Computed values

Task: estimate the MACE-MPA-0 (machine-learned potential) result for Ho2SbO2 (I4/mmm).
Answer: shear modulus (Hill average) 29.27 GPa, Young's modulus (Hill average) 78.77 GPa, elastic constant C11 150.6 GPa, elastic constant C12 92.07 GPa, elastic constant C13 48.57 GPa and elastic constant C33 110.4 GPa

Q: What does WC give for the (100) surface of AlB2PAs2 (Imm2) (7.0 Å film) (remark: doubtful: it includes the strain energy of another functional's geometry)?
A: The surface energy is 1.10 J/m2.

Q: What does hybrid DFT (HSE06) give for P_{Ag} in AgInTe2 (I-42d) (P doping level: 12.5%) (remark: doubtful)?
A: The theoretical widest gap near the Fermi level is 0.477 eV.
As measured, undoped AgInTe2 (I-42d) has a band gap of 1.04 eV.

Q: What does r2SCAN+rVV10 give for the V-phase Sc2AlSi2 (100) surface (16.4-Å-thick slab)?
A: The density of states within about 0.2 eV of the Fermi level is 0.432 states/eV per atom.

Task: estimate the DFT (r2SCAN) result for S substituting for P (next to 6 Nb) in Ta3Nb5As3P5 (P1) (1 in 10).
Answer: density of states within about 0.4 eV of the Fermi level 0.266 states/eV per atom

Q: What does DD-RSH-CAM give for Sr_{Y} (site 2 of 2) in hexagonal YInO3 (P6_3cm) (sublattice concentration 1/6)?
A: The theoretical gap between filled and empty levels is 0.000 eV, the net spin moment of the cell is 1 μB and the largest spin moment on one atom is 0.134 μB.

Task: estimate the BEEF-vdW result for the LiRuO3 (001) surface (Pnma) (10.0-Å-thick slab).
Answer: work function 6.00 eV

Task: estimate the HISS result for Pt2GeSi (Pmc2_1).
Answer: density of states within about 0.4 eV of the Fermi level 0.194 states/eV per atom

Q: What does hybrid DFT (HSE06) give for a neutral Sr vacancy in Sr2MnFeO6 (P4/mmm) (40-atom cell, from the pure elements) (remark: doubtful: it includes the strain energy of another functional's geometry)?
A: The formation energy is 10.02 eV.

Task: estimate the hybrid DFT (HSE06) result for BeHgZn2S4 (R3m).
Answer: theoretical widest gap near the Fermi level 2.044 eV and theoretical gap between filled and empty levels 2.044 eV

Task: estimate the DFT (r2SCAN) result for Rb4Cd4O2Se3S (P1).
Answer: hole mass (harmonic mean over directions) 0.716 m_e and energy of mixing from Rb2Cd2OSe2 and Rb2Cd2OS2 in the C2/m structure 1.560 meV/atom

Q: What does hybrid DFT (HSE06) give for Ca2Ag (I4/mcm) (remark: doubtful: it includes the strain energy of another functional's geometry)?
A: The formation energy is -0.20 eV/atom.

Task: estimate the DFT (r2SCAN) result for NiAu2Zn3 (P4/mmm).
Answer: lattice constant a 3.007 Å, lattice constant c 9.465 Å, density 12.59 g/cm³, mean distance to the nearest neighbour 2.611 Å and shortest distance between two atoms 2.497 Å

Task: estimate the TASK result for the TaFe2Pt (100) surface (I-4m2) (5.6-Å-thick slab).
Answer: net magnetic moment 1.29 μB/atom

Task: estimate the r2SCAN+SOC result for the (010) surface of Zr2PtGe (P21/m) (5.9 Å film).
Answer: density of states within about 0.2 eV of the Fermi level 0.807 states/eV per atom

Task: estimate the LDA+U result for a sheet of FePd2O6 (P-31m) (2 layers).
Answer: net magnetic moment 0.22 μB/atom

Task: estimate the hybrid DFT (HSE06) result for the SrCa2Ir (001) surface (Cmcm) (4.6-Å-thick slab).
Answer: work function 2.64 eV

Task: estimate the DFT (r2SCAN) result for a sheet of HfZrSnSe6.
Answer: ionization energy 6.20 eV

Q: What does SevenNet-0 (machine-learned potential) give for the LaTlSSe (11-20) surface (R3m) (6.4-Å-thick slab)?
A: The surface energy is 0.57 J/m2.

Q: What does hybrid DFT (HSE06) give for the Ga3NPSb (010) surface (Cm) (7.5-Å-thick slab)?
A: The theoretical smallest direct gap is 2.005 eV.

Task: estimate the hybrid DFT (HSE06) result for a (001) surface slab of PdAu2Cu2Zn2 (ca. 12 Å thick, in the ordered crystal's own setting, outermost Au sites occupied by In).
Answer: theoretical band gap 0.00 eV

Q: What does SevenNet-0 (machine-learned potential) give for neutral v_{Al} (site 1 of 3) in Sc4Al3N7 (Cm) (42-atom host supercell, chemical potentials taken from the elemental phases)?
A: The formation energy is 6.06 eV.

Q: What does r2SCAN+D3(BJ) give for In2AlGaSSe3 (Pm)?
A: The bulk modulus is 28 GPa.

Task: estimate the r2SCAN+D3(BJ) result for a sheet of BSe (R-3m) (1 layer).
Answer: mean distance to the nearest neighbour 1.886 Å, height between the outermost atoms 3.522 Å and lattice constant a 3.252 Å